At the BEEF-vdW, with its ensemble's spread level, cotunnite-type CaH2 in Pnma shows an E$_f$ of -0.58 eV/atom. Experimentally, it has a formation enthalpy of -186.3 kJ/mol (298 K).

At the vdW-DF-cx level, monoclinic K$_2$SiO$_3$ (potassium metasilicate) in P2$_1$/c, #14 shows an E$_f$ of -2.42 eV/atom. Measurements on K2SiO3 (orthorhombic) find a formation enthalpy of -1542 kJ/mol.

According to r2SCAN, ZrSi2 in Cmcm has an E$_f$ of -0.66 eV/atom. Measurements on it find a formation enthalpy of -159 kJ/mol, or -0.551 eV/atom (298 K).

At the r2SCAN0 level, half-Heusler HfPdSn in F-43m shows an E$_f$ of -0.94 eV/atom.

According to RPBE, graphite (carbon) in P6$_3$/mmc, #194 (remark: it relaxed far from the starting structure) has a V/N of 13.0 Å³ per atom. Experiment gives it a volume of 8.82 Å³/atom (diffraction).

According to r2SCAN+D3, paraelectric antimony sulfoiodide in Pnma, #62 has a c$_{33}$ of 31.9 GPa, a c$_{44}$ of 20.8 GPa and a c$_{66}$ of 8.1 GPa.

According to vdW-DF3-opt2, Nb3Au in Pm-3n has a spin magnetic moment of Nb of 0.00 μ_B.

At the HSE06+D3 level, rhombohedral Ag$_5$IO$_6$ (silver orthoperiodate) in R-3c, #167 shows a V/N of 13.3 Å³ per atom. When Ag5IO6 (R-3c) is measured, the volume is 13.63 Å³/atom (diffraction).